rutile tin dioxide (-0.5% uniaxial strain parallel to [001]) was studied in PBEsol, where its average volume per atom equals 12.2 Å^3/atom. In the lab, unstrained SnO2 (P42/mnm) shows a volume of 11.92 Å³/atom (diffraction).
Within rev-vdW-DF2, Ge2STe (R3m) (+0.5% biaxial strain in the (0001) plane) is found to have an average volume per atom of 23.9 Å^3/atom.
Within PET-OMAD-S (machine-learned potential), indium gallium aluminum phosphide (InGa2AlP4) (P-42m) is found to have an average volume per atom of 21.4 Å^3/atom.
AlB3N4 (P-4m2) (-2.25% biaxial strain parallel to (100)) was studied in MACE-MPA-0 (machine-learned potential), where its average volume per atom equals 6.8 Å^3/atom.
scandium indium nitride (Sc2InN3) (I4/mmm) was studied in PBEsol, where its average volume per atom equals 11.6 Å^3/atom.
zinc-blende ZnSe (F-43m) (-2% biaxial strain parallel to (111)) was studied in RPBE, where its average volume per atom equals 24.7 Å^3/atom. Experimentally, unstrained ZnSe (F-43m) has a volume of 22.76 Å³/atom (diffraction).
intermetallic LiZn3 (P63/mmc) was studied in PBEsol, where its average volume per atom equals 13.5 Å^3/atom.
Within PBE, Zn2SeS (P-4m2) is found to have an average volume per atom of 21.7 Å^3/atom.
Within PBEsol, inverse perovskite InSc3C is found to have an average volume per atom of 18.3 Å^3/atom.
Within r2SCAN, lanthanum aluminum germanide (LaAl2Ge2) (P-3m1) is found to have an average volume per atom of 22.5 Å^3/atom. In the lab, it shows a volume of 22.43 Å³/atom (diffraction).
gallium aluminum phosphide (GaAlP2) (P-4m2) was studied in GFN1-xTB (tight binding), where its average volume per atom equals 21.9 Å^3/atom.
Within MACE-MPA-0 (machine-learned potential), TlO4Cl (F-43m) is found to have an average volume per atom of 19.2 Å^3/atom. In the lab, TlO4Cl (F-43m) shows a volume of 18.36 Å³/atom (diffraction).
Within PET-OMat-S (machine-learned potential), aluminum indium nitride (Al2InN3) (P-3m1) is found to have an average volume per atom of 9.9 Å^3/atom.
AuCu3-type In3Y (Pm-3m) (+1% biaxial strain parallel to (001)) was studied in r2SCAN, where its average volume per atom equals 24.9 Å^3/atom. In the lab, unstrained In3Y (Pm-3m) shows a volume of 24.33 Å³/atom (diffraction).
Li3As (Fm-3m) was studied in revPBE+D3(BJ)+SOC, where its average volume per atom equals 12.4 Å^3/atom. As measured, Li3As (P63/mmc) has a volume of 16.27 Å³/atom (diffraction).
ScInAl2N4 (P4mm) was studied in PBE, where its average volume per atom equals 10.6 Å^3/atom.